First-principles data

Crystal  Symmetry  Method  Remark  Result  measured
cubic InCaSe₂  #227  r²SCAN+rVV10  the magnetic order is undecided  maximum atomic magnetic moment μ_max 0.16 μB; magnetic polarization J 0.06 T; spin polarization ratio at the Fermi energy (absolute value) 6 %; energy of the lowest non-ferromagnetic order relative to the ferromagnetic state 2 meV per magnetic atom  -
monoclinic Ti₃Bi₂Gd₂O₁₂  #7  r²SCAN+U  -  maximum atomic magnetic moment μ_max 6.86 μB; magnetic polarization J 0.00 T; energy of the lowest non-ferromagnetic order relative to the ferromagnetic state -1 meV per magnetic atom  -
cubic MgBiBa₂O₆  #225  r²SCAN+rVV10  -  maximum atomic magnetic moment μ_max 0.17 μB; magnetic polarization J 0.08 T; spin polarization ratio at the Fermi energy (absolute value) 100 %; energy of the lowest non-ferromagnetic order relative to the ferromagnetic state 9 meV per magnetic atom  -
orthorhombic GaCo₄Y  #65  revTPSS  -  maximum atomic magnetic moment μ_max 1.51 μB; magnetic polarization J 0.00 T; spin polarization ratio at the Fermi energy (absolute value) 0.00 %; energy of the lowest non-ferromagnetic order relative to the ferromagnetic state -8 meV per magnetic atom  GaCo4Y (alloy, P6/mmm): saturation moment per atom = 0.7167 μB (4 K, magnetisation to 9 T); GaCo4Y (alloy, P6/mmm): ordered moment = 0.7 μB (for Co, 2 K, powder neutron diffraction)
trigonal AlLa₂Br₃  #164  r²SCAN  the magnetic order is undecided  maximum atomic magnetic moment μ_max 0.20 μB; magnetic polarization J 0.04 T; spin polarization ratio at the Fermi energy (absolute value) 4 %  -
NiTeS  Pnma  r²SCAN  the magnetic order is undecided  maximum atomic magnetic moment μ_max 0.28 μB; magnetic polarization J 0.00 T; spin polarization ratio at the Fermi energy (absolute value) 0.00 %; energy of the lowest non-ferromagnetic order relative to the ferromagnetic state -2 meV per magnetic atom  -
hexagonal Zn₂La  #191  r²SCAN  -  maximum atomic magnetic moment μ_max 0.12 μB; magnetic polarization J 0.07 T; spin polarization ratio at the Fermi energy (absolute value) 26 %  -
orthorhombic Al₃Mo  #71  r²SCAN  -  maximum atomic magnetic moment μ_max 0.52 μB; magnetic polarization J 0.00 T; spin polarization ratio at the Fermi energy (absolute value) 0.00 %; energy of the lowest non-ferromagnetic order relative to the ferromagnetic state -13 meV per magnetic atom  -
hexagonal InNiO₃  #194  r²SCAN  -  maximum atomic magnetic moment μ_max 0.90 μB; magnetic polarization J 0.00 T; spin polarization ratio at the Fermi energy (absolute value) 0.00 %; energy of the lowest non-ferromagnetic order relative to the ferromagnetic state -89 meV per magnetic atom  -
orthorhombic SnCoMn₂  #44  r²SCAN  -  maximum atomic magnetic moment μ_max 3.71 μB; magnetic polarization J 0.00 T; spin polarization ratio at the Fermi energy (absolute value) 0.00 %  SnCoMn2 (F-43m): saturation moment per atom = 0.745 μB (polycrystal, 5 K, SQUID)
trigonal Ni₅CoH₃  #157  r²SCAN  -  maximum atomic magnetic moment μ_max 1.90 μB; magnetic polarization J 0.00 T; spin polarization ratio at the Fermi energy (absolute value) 0.00 %; energy of the lowest non-ferromagnetic order relative to the ferromagnetic state -5 meV per magnetic atom  -
hexagonal VNb₂Na₃Te₆  #193  r²SCAN+rVV10  -  maximum atomic magnetic moment μ_max 1.96 μB; magnetic polarization J 0.00 T  -